Simulation summary

At the PBEsol level, Sc$_6$AlIn$_3$N$_{10}$ (space group #6) shows an average volume per atom of 11.3 Å³/atom.
According to PET-OMat-S+D3(BJ) (machine-learned potential), neutral antisite Sn on the Ge sublattice in Mg$_2$SnGeO$_6$ (space group #146) (relative to the pure elements, supercell of 40 atoms) has a formation energy of 0.32 eV.
At the r²SCAN level, titanium disulphide (TiS$_2$) (space group #164) (remark: doubtful: it includes the strain energy of another functional's geometry) shows a heat of formation of -1.50 eV/atom. As measured, TiS2 (P-3m1) has a formation enthalpy of -407.1 kJ/mol (hexagonal, 298 K).
According to HSE06@PBE, the (11-20) surface of MgBe3O4 (space group P3m1) (7.2 Å film) has a valence band maximum below the vacuum level of 7.35 eV.
At the MACE-MPA-0+D3(BJ) (machine-learned potential) level, K$_5$Ca$_2$P$_3$ (space group #139) shows a heat of formation of -0.56 eV/atom.
At the LDA level, the (11-20) surface of LiPt (space group P-6m2) (8.3 Å film) shows a workfunction of 3.80 eV.
At the PBE level, the (110) surface of rock-salt SrTe (space group Fm-3m) (11.9 Å film) shows a valence band maximum below the vacuum level of 4.03 eV.
According to LAK, manganese monosulfide (MnS) (space group #166) has a largest local spin magnetic moment μ$_{spin}$ of 4.361 μ_B. Experiment gives MnS (α, Fm-3m) an ordered moment of 5 μB (for Mn, low temperature, neutron diffraction).
According to GFN1-xTB (tight binding), Si3Ge5 (space group P-43m) has a calculated band gap of 0.24 eV.
According to revPBE, AgPb (space group #221) has a N(E) within ~0.2 eV of E$_F$ of 0.354 states/eV per atom and a Fermi velocity averaged over the Fermi surface of 11.39 10⁵ m/s.
According to r2SCAN+rVV10, chromium silicon tritelluride (CrSiTe$_3$) (space group #148) has a magnetic moment of 0.60 μB/atom. In experiments on it, the saturation moment per atom is 0.6 μB (layered van der Waals honeycomb, single crystal, 2 K, isothermal magnetization).
At the r²SCAN level, the (001) face of SnGeO$_4$ (space group #88) (thickness t = 10.7 Å) shows an electron affinity of 6.27 eV.
At the PBE level, In$_3$Ga$_2$P$_4$As (space group #160) shows a calculated band gap of 0.30 eV.
At the r²SCAN level, the (101) surface of C16 Zr2Ni (space group I4/mcm) (8.0 Å film) shows a workfunction of 3.48 eV.
According to PBE, CsLuS$_2$ (space group #166) has an average volume per atom of 28.3 Å³/atom.
At the MS2 level, neutral antisite Mo on the Ta sublattice in TaWMoN$_3$ (space group #146) (simulation box of 24 atoms) shows a N(E) within ~0.4 eV of E$_F$ of 0.488 states/eV per atom.
At the r²SCAN level, Bi$_2$NbVO$_8$ (space group #119) shows a heat of formation of -2.19 eV/atom.
At the PBEsol level, YScAl3N5 (space group Imm2) shows a mass per unit volume of 4.589 g/cm³, a mean nearest-neighbour distance of 2.081 Å, a unit-cell edge length a of 3.029 Å, a cell parameter along the b axis of 4.468 Å, a c-axis length of 15.23 Å and an average distance from Sc to its 6 nearest neighbors of 2.187 Å.
According to PBEsol, the (11$\bar{2}$0) face of delafossite silver aluminium oxide (space group #166) (thickness t = 4.4 Å) has an electron affinity of 4.06 eV.
At the HSE06@PBE level, the (110) surface of pyrite-type ZnSe2 (space group Pa-3) (4.4 Å film) shows a calculated minimum vertical band gap of 2.141 eV.
According to r²SCAN, Mg2Sn2SiGeO10 (space group Cm) has a conduction-band effective mass of 0.34 mₑ.
At the PBE+D3(BJ) level, a sheet of In4Te3S (remark: doubtful) shows a valence band maximum below the vacuum level of 5.11 eV.
At the RPBE level, NbMnP (space group #62) shows a N(E) within ~0.4 eV of E$_F$ of 0.803 states/eV per atom, a spin polarization ratio near the Fermi energy of -39.74 % and a largest local spin magnetic moment μ$_{spin}$ of 1.065 μ_B. Measurements on it find an ordered moment of 1.2 μB (for Mn).
At the PBE level, NbMoCN (space group R3m) shows a unit-cell edge length a of 3.132 Å and a c-axis length of 15.35 Å.